formula; symmetry; case; functional; result; experiment
Ga2Al2SnO8; C2/m; -; DFT-r2SCAN; "crystal density 5.048 g cm⁻³; ⟨d_NN⟩ 1.839 Å; lattice constant a 11.96 Å; cell length b 3.054 Å; c-axis length 9.467 Å; lattice parameter β (conventional cell) 123.2 degrees"; -
GeSc2Se2Te2; P1; -; DFT-PBEsol; "crystal density 5.391 g cm⁻³; ⟨d_NN⟩ 2.703 Å; lattice constant a 6.779 Å; cell length b 6.857 Å; c-axis length 8.035 Å"; -
Zn4SSe3; Cm; -; DFT-PBEsol; "crystal density 5.096 g cm⁻³; ⟨d_NN⟩ 2.383 Å; lattice constant a 14.60 Å; cell length b 3.932 Å; c-axis length 6.806 Å; lattice parameter β (conventional cell) 117.8 degrees"; -
cubic CsHgCl3; Pm-3m; -; DFT-PBE; "crystal density 4.634 g cm⁻³; ⟨d_NN⟩ 2.925 Å; lattice constant a 5.402 Å; average distance from the Hg site to its 6 nearest neighbors 2.701 Å"; a = 5.44 Å (perovskite)
WS3; Pm-3m; -; DFT-PBE; "crystal density 4.524 g cm⁻³; ⟨d_NN⟩ 2.342 Å; lattice constant a 4.684 Å; average distance from the S site to its 2 nearest neighbors 2.342 Å"; -
B2 VRu; -; -; DFT-PBEsol; "crystal density 9.627 g cm⁻³; ⟨d_NN⟩ 2.573 Å; lattice constant a 2.971 Å; average distance from the Ru site to its 8 nearest neighbors 2.573 Å"; a = 2.99 Å (diffraction)
SrB6; Pm-3m; uniaxial strain ∥ [110]: -0.8%; DFT-PBEsol; "crystal density 3.492 g cm⁻³; ⟨d_NN⟩ 1.884 Å; shortest B–X distance (X in the first shell) 1.688 Å; longest B–neighbour distance in the first coordination sphere 1.756 Å; strain averaged over the two transverse directions 0.213 %"; unstrained SrB6 (cubic, Pm-3m): density = 3.44 g/cm³ (theoretical density from lattice)
Zn2As2O7; C2/m; -; DFT-PBEsol; "crystal density 4.981 g cm⁻³; ⟨d_NN⟩ 1.768 Å; lattice constant a 6.466 Å; cell length b 8.589 Å; c-axis length 4.824 Å; lattice parameter β (conventional cell) 102.2 degrees"; -
In3Al4NAs6; R3m; -; DFT-r2SCAN; "crystal density 4.659 g cm⁻³; ⟨d_NN⟩ 2.416 Å; lattice constant a 4.028 Å; c-axis length 69.72 Å; mean radius of the first coordination shell around the indium site 2.530 Å"; -
Ba2FeCoO6; Fm-3m; -; DFT (LDA); "crystal density 7.061 g cm⁻³; ⟨d_NN⟩ 2.075 Å; lattice constant a 7.700 Å; average distance from the Ba site to its 12 nearest neighbors 2.723 Å"; -
HfGe2SiO8; Cmm2; -; DFT-PBEsol; "crystal density 6.779 g cm⁻³; ⟨d_NN⟩ 1.853 Å; lattice constant a 6.261 Å; cell length b 6.399 Å; c-axis length 5.867 Å; average distance from the Hf site to its 6 nearest neighbors 2.040 Å"; -
SrInSn; P63/mmc; -; DFT-r2SCAN; "crystal density 5.622 g cm⁻³; ⟨d_NN⟩ 3.076 Å; lattice constant a 4.817 Å; c-axis length 18.88 Å; average distance from the In site to its 7 nearest neighbors 3.152 Å"; -
AlGaSe3; C2/m; -; DFT-PBEsol; "crystal density 4.928 g cm⁻³; ⟨d_NN⟩ 2.428 Å; lattice constant a 16.40 Å; cell length b 3.818 Å; c-axis length 7.359 Å; lattice parameter β (conventional cell) 102.7 degrees"; -
Mg2CeLa; Fm-3m; biaxially strained by +1% in the (001) plane; DFT-PBEsol; "crystal density 4.738 g cm⁻³; ⟨d_NN⟩ 3.341 Å; shortest Mg–X distance (X in the first shell) 3.341 Å; longest Mg–neighbour distance in the first coordination sphere 3.341 Å; ε_zz (z normal to the (001) plane) -1.280 %"; -
In2Al2SbPAs2; P1; P1 order with 56% unlike pairs; DFT-r2SCAN; "crystal density 4.632 g cm⁻³; ⟨d_NN⟩ 2.490 Å; lattice constant a 7.265 Å; cell length b 8.440 Å; c-axis length 10.28 Å"; -
GaAl2Sb2As; Imm2; -; DFT-PBE; "crystal density 4.394 g cm⁻³; ⟨d_NN⟩ 2.560 Å; lattice constant a 4.297 Å; cell length b 12.85 Å; c-axis length 6.049 Å; average distance from the Sb site to its 4 nearest neighbors 2.680 Å"; -